DFT results

[HSE] CaPtO3 (Cmcm): heat of formation = -1.6 eV/atom
[DFT-LDA] YNi2B2C (I4/mmm): heat of formation = -0.6 eV/atom
[revTPSS] IrSe2 (#62): heat of formation = -0.3 eV/atom
[GGA-PBEsol] periclase (MgO): heat of formation = -2.8 eV/atom; vs expt.: formation enthalpy -146 kcal/mol (rock salt)
[r²SCAN] CsCl-type RuAl: heat of formation = -0.7 eV/atom; vs expt.: formation enthalpy -120 kJ/mol
[LAK] tetragonal Fe2B: heat of formation = -0.1 eV/atom; vs expt.: formation enthalpy -17 kcal/mol (298 K)
[r2SCAN, corrected for spin-orbit coupling] cubic Laves phase YIr2: heat of formation = -0.9 eV/atom; vs expt.: formation enthalpy -178 kJ/mol (give or take 0.029, by direct-synthesis calorimetry)
[r2SCAN+rVV10] Nd3Ga3Ge2O10S3 (#190): heat of formation = -2.4 eV/atom
[GGA-PBE] KCu3S2 (C2/m): heat of formation = -0.5 eV/atom
[rVV10] NiWO4 (#13): heat of formation = -1.9 eV/atom; vs expt.: formation enthalpy -270.9 kcal/mol (298 K)
[PBE0] rock-salt BaSe: heat of formation = -2.3 eV/atom; vs expt.: formation enthalpy -89 kcal/mol (298.15 K)
[HSEsol] CeB4 (#127): heat of formation = -0.6 eV/atom
[rVV10] C15b ZrNi5: heat of formation = -0.3 eV/atom; vs expt.: formation enthalpy -209.9 kJ/mol (powder, calorimetry)
[optB86b-vdW] Cd4P2I3 (#61): heat of formation = -0.3 eV/atom
[revPBE] orpiment (As2S3) (P21/c) (remark: it relaxed far from the starting structure): heat of formation = -0.1 eV/atom; vs expt.: formation enthalpy -85.8 kJ/mol (α, orpiment, 298.15 K)
[r2SCAN+D3] C15 ScNi2: heat of formation = -0.5 eV/atom; vs expt.: formation enthalpy -129 kJ/mol (powder, direct synthesis calorimetry)